Calculated properties

Ba$_{4}$PbO$_{5}$ (space group I4), +3% biaxial strain in the (001) plane, other dimensions held by GW (G0W0 from HSE06) => computed VBM–CBM gap 3.96 eV
ZrPd3Si2 (space group P6/mmm) by HSE06 => computed VBM–CBM gap 0.00 eV
cubic indium nitride, at 7.5 GPa by HSE06 => computed VBM–CBM gap 0.71 eV [lab value: InN (zincblende, F-43m) at ambient pressure: band gap = 0.61 eV (direct)]
B5N3PAs (space group Imm2), at 6 GPa by GW (G0W0 from HSE06) => computed VBM–CBM gap 1.53 eV
ordered Sr$_{0.5}$Ba$_{0.5}$O$_{2}$ (space group C2/m) by vdW-DF2 => computed VBM–CBM gap 2.60 eV
CuPt-ordered Ga$_{0.5}$Al$_{0.5}$As by HSE06 => computed VBM–CBM gap 0.76 eV
GaAl$_{2}$N$_{3}$ (space group Cmc2$_{1}$) by r2SCAN => computed VBM–CBM gap 4.01 eV [lab value: GaAl2N3 (alloy, P63mc): band gap = 4.87 eV (film, optical transmittance and reflectance)]
Ba$_{2}$AuSi (space group R3m) by HSE06 => computed VBM–CBM gap 0.00 eV
ordered Ba$_{0.5}$Sr$_{0.5}$CuSi (space group P$\bar{3}$m1), on the lattice of BaCaCu2Si2 by HSE06 => computed VBM–CBM gap 0.00 eV
ordered Cd$_{0.75}$Zn$_{0.25}$O (space group Pm), +1.8% shear strain between [001] and [010] by r2SCAN => computed VBM–CBM gap 0.27 eV [lab value: unstrained Cd0.75Zn0.25O (alloy, Fm-3m): optical gap = 2.8 eV]
BaBi$_{2}$O$_{4}$ (space group R$\bar{3}$m) by revM06 => computed VBM–CBM gap 4.65 eV
C15 TaV$_{2}$ (space group Fd$\bar{3}$m) by HSE06 => computed VBM–CBM gap 0.00 eV [lab value: band gap = 0 eV (C-15, a metal, no gap)]
LuTaO$_{4}$ (lutetium tantalate) (space group P2/c), +2.4% uniaxial strain along [010] by DD-RSH-CAM (remark: doubtful: the step to a band edge, which was taken from another method's bands, may not hold here) => computed VBM–CBM gap 7.32 eV
TlSiS$_{3}$ (space group P$\bar{3}$1m), +0.5% biaxial strain in the (0001) plane by HISS => computed VBM–CBM gap 1.15 eV
ScMnNiPt (space group F$\bar{4}$3m) by HSE06 => computed VBM–CBM gap 0.00 eV
Mg2Cd3Se5 (space group R-3m) by DD-r2SCANH => computed VBM–CBM gap 1.27 eV